According to PBEsol+D3(BJ), zinc-blende CdSe has a volume of 27.1 Å³/atom. Measurements on CdSe (P63mc) find a volume of 28.05 Å³/atom (diffraction).

According to DFT-PBEsol, BaHfZn2 (#123) has an a-axis lattice constant of 3.428 angstrom and a lattice constant c of 7.684 angstrom.

According to SevenNet-l3i5 (machine-learned potential), neutral H in an interstitial position in PbSnSe2 (#129) (32-atom cell, μi = μi(pure element)) has a ΔEf of 0.82 eV.

At the r2SCAN+D3(BJ) level, a sheet of Sn3S2Se4 (C2/m) (2 layers) (remark: doubtful) shows an effective mass of electrons of 0.34 mₑ.

According to DFT-PBE, substitutional F on the O site (site 1 of 4) in ScAlTa2O8 (#44) (site fraction 1/24) has an energy of substitution of 0.84 eV.

At the DFT-PBEsol level, a neutral Te vacancy defect (site 2 of 2) in a sheet of Hf4SeS3Te4 (36-site supercell) shows an out-of-plane distance between the outermost atoms of 3.597 angstrom, a mean outward relaxation of the nearest neighbours around the defect of 0.334 angstrom and a displacement d_max of the most displaced host atom of 0.341 angstrom.

According to DFT-PBEsol, substitutional In on the Mo site in TaMoS4 (#187) (site fraction 1/4) (remark: doubtful: it includes the strain energy of another functional's geometry) has an energy of substitution of 5.06 eV.

At the DFT-PBEsol level, neutral antisite Ge on the S sublattice in a sheet of Ge2SSe (36-site supercell) (remark: doubtful) shows a work function of 4.48 eV.

According to DFT-PBE, a neutral Ti vacancy (site 1 of 3) in HfTiN2 (C2) (36-atom cell, from the pure elements) (remark: doubtful: it includes the strain energy of another functional's geometry) has a ΔEf of 2.38 eV.

At the DFT-PBE level, a neutral Ti vacancy (next to 3 C and 3 N) in Ti2CN (R-3m) (32-atom cell, from the pure elements) shows a ΔEf of 5.79 eV.

At the DFT-PBE level, a neutral N vacancy defect in willemite-II Si3N4 (#220) (28-atom supercell, Si-rich conditions) shows a ΔEf of 3.42 eV.

According to DFT-PBEsol, a neutral Ta vacancy defect in perovskite KTaO3 (35-atom cell, μi = μi(pure element)) has a ΔEf of 18.64 eV.

At the PBE+D3 level, a neutral Bi-on-In antisite in a sheet of BiInBr6 (under +2.4% of biaxial strain in its plane, 32-atom cell) shows a conduction band minimum below the vacuum level of 4.42 eV.

At the PBE0 level, neutral interstitial S in CdZn3S4 (#156) (32-site supercell) shows a theoretical max. energy gap near EF of 3.232 eV and a theoretical HOMO-LUMO gap of 3.232 eV. Measurements on Cd0.25Zn0.75S (alloy, P63mc) find a band gap of 3.2 eV (film, optical absorption).

At the PBE+D3(BJ) level, a (110) slab of Ge2N2O (slab thickness of about 9 Å) shows a theoretical direct gap Eg,dir of 1.866 eV.

According to HSE06@PBE, the Zn2SSe (11-20) surface (#156) (5.8 Å slab) has a conduction band minimum below the vacuum level of 3.12 eV.